According to DFT (LDA), tetragonal NaMnAs (space group P4/nmm) (-1.2% (110) biaxial strain) has a maximum local spin moment of 3.631 μB, a strain energy per atom of 1.745 meV/atom and a half-trace of the in-plane stress tensor (compression negative) of -1.304 GPa. As measured, unstrained NaMnAs (tetragonal Cu2Sb-type, P4/nmm) has an ordered moment of 4 μB (powder, for Mn, neutron diffraction).